Computed values

When AuGaTeSe [P4mm] is calculated with DFT-PBEsol, the density is 9.035 g/cm³, the mean distance to the nearest neighbour is 2.684 Å, the lattice constant a is 3.957 Å, the lattice constant c is 11.11 Å and the mean distance from the Ga site to its 6 nearest neighbours is 2.781 Å. We ran DFT (LDA) on the copper aluminum gallium telluride Cu$_3$AlGa$_2$Te$_6$ [Cm] (Cm ordering, 40% unlike pairs) (remark: doubtful: it includes the strain energy of another functional's geometry) and found that its formation energy is -0.21 eV per atom. When NaNCO [Cm] (constrained to the AgNCO lattice) is calculated with LDA+U, the electron effective mass is 0.67 electron masses. We ran LDA (VWN) on Cd4La3LuPd8 [R-3m] and found that its density of states within about 0.4 eV of the Fermi level is 0.483 states/eV per atom. When wolframite-type GaTaO$_4$ [P2/c] ((001) biaxial strain, ε = +3%) is calculated with r²SCANh, the calculated band gap is 4.91 eV. Measurements on unstrained GaTaO4 (P2/c) find a band gap of 4.61 eV (powder, diffuse reflectance). We ran mBEEF on NaAlGeSe$_4$ [I$\bar{4}$] (constrained to the AgAlGeSe$_4$ lattice) and found that its calculated smallest direct gap is 2.780 eV. When ZrMo2O8 [P-3m1] (-1% uniaxial strain along [11-20]) is calculated with rev-vdW-DF2, the volume is 16.2 Å³ per atom. In experiments on unstrained ZrMo2O8 (C2/c), the volume is 13.00 Å³/atom (diffraction). When the titanium silicide Ti$_5$Si [R32] (at a pressure of 5 GPa) is calculated with DFT-r2SCAN, the density of states within about 0.2 eV of the Fermi level is 0.777 states/eV per atom. When ScSb$_3$Se$_4$Te$_2$ [Cm] ([010] axis strained uniaxially by -2%) is calculated with rev-vdW-DF2, the electron effective mass is 0.28 electron masses. We ran DFT-PBEsol on Ta4RuCo7 [P2/m] (+2.4% biaxial strain in the (001) plane, other dimensions held) (remark: doubtful) and found that its energy relative to the unstrained cell is 24.69 meV/atom. When PtNi3O6 [R3] is calculated with M06-SX (remark: not the ground state), the calculated band gap is 1.80 eV. We ran HSE06+D3 on GeH3Cl [Cmc21] (-2% biaxial strain in the (001) plane) and found that its electron effective mass is 0.56 electron masses. We ran TASK on RhCoAl2 [Pm-3m] and found that its magnetic moment is 0.08 μB per atom. We ran DFT-r2SCAN on the W-Mo-Co-Al compound WMoCo$_8$Al$_2$ [P3m1] and found that its density of states within about 0.4 eV of the Fermi level is 0.957 states/eV per atom, its spin polarisation near the Fermi level is -42.28 % and its largest spin moment on one atom is 1.779 μB. We ran MS1 on Ge$_2$ZrTiO$_6$ [Pm] and found that its calculated band gap is 2.61 eV. When trirutile MgTa$_2$O$_6$ ((001) in-plane biaxial strain of -4.5%, no out-of-plane cell relaxation) is calculated with DFT-HSE06, the electron effective mass is 1.24 electron masses. When HfPtS$_3$Te [P3m1] is calculated with DFT-r2SCAN, the calculated band gap is 0.44 eV. When quaternary Heusler CrFeCoGe [F-43m] (-0.8% biaxial strain in the (001) plane) is calculated with HSE12s, the magnetic moment is 1.46 μB per atom. Experiment gives unstrained CrFeCoGe (F-43m) a saturation moment per atom of 0.75 μB (polycrystal, 5 K, M(H) in a PPMS). When the zirconium iron cobalt silicide ZrFeCoSi [P4$_2$22] is calculated with PET-OMat-S (machine-learned potential), the volume is 13.3 Å³ per atom. When In$_3$PAsSb [Pm] (-3.6% axial strain along [100] at fixed cross-section) is calculated with B1WC (remark: doubtful), the extinction coefficient at 589 nm is 0.511. We ran DFT-r2SCAN on the Hf-Fe-Rh-Tl compound HfFeRhTl [F$\bar{4}$3m] and found that its density of states within about 0.2 eV of the Fermi level is 0.291 states/eV per atom, its mean Fermi velocity is 2.409 10⁵ m/s, its shear modulus (Hill average) is 85.70 GPa, its Young's modulus (Hill average) is 222.5 GPa, its elastic constant C11 is 273.3 GPa and its elastic constant C12 is 139.4 GPa. We ran r²SCAN-L on the ruthenium boride Ru$_2$B$_3$ [P6$_3$/mmc] (at a pressure of 15 GPa) and found that its density of states within about 0.2 eV of the Fermi level is 0.194 states/eV per atom. When the Fe-Co-Ni compound Fe$_2$CoNi$_5$ [Pmmm] is calculated with PET-OMat-S (machine-learned potential), the lowest optical phonon at the zone centre (negative if imaginary) is 153.8 cm⁻¹. When BaFeSeO6 [C2] (spins parallel) is calculated with optPBE-vdW, the largest spin moment on one atom is 1.644 μB. When GaAlNAs [P3m1] is calculated with PET-MAD-S 1.6 (machine-learned potential), the formation energy is -0.35 eV per atom. When RbNiO$_6$I [P312] is calculated with HSE06+BSE, the median energy of the optical transitions is 4.973 eV. We ran DFT-r2SCAN on the vanadium bismuth oxide VBiO$_3$ [Pm$\bar{3}$m] (remark: not the ground state) and found that its density is 8.717 g/cm³, its mean distance to the nearest neighbour is 2.104 Å, its lattice constant a is 3.885 Å and its mean distance from the V site to its 6 nearest neighbours is 1.943 Å. When CuZrF6 [P2/c] is calculated with TASK, the magnetic moment is 0.12 μB per atom. We ran rev-vdW-DF2 on C$_4$H$_5$BrIN$_3$ [P$\bar{1}$] and found that its volume is 13.7 Å³ per atom. When Ba2IrPtIn4 [Amm2] is calculated with DFT-r2SCAN, the volume is 26.7 Å³ per atom. We ran DFT-PBEsol on the Mn-Co-Al compound Mn$_3$Co$_4$Al [Cmmm] ((001) biaxial strain, ε = +0.75%) and found that its density of states within about 0.2 eV of the Fermi level is 0.614 states/eV per atom, its spin polarisation near the Fermi level is 87.82 %, its largest spin moment on one atom is 2.696 μB, its energy relative to the unstrained cell is 1.224 meV/atom and its mean in-plane stress, positive in tension is 2.316 GPa. When HgSnSeTe [P3m1] is calculated with rVV10, the volume is 34.2 Å³ per atom.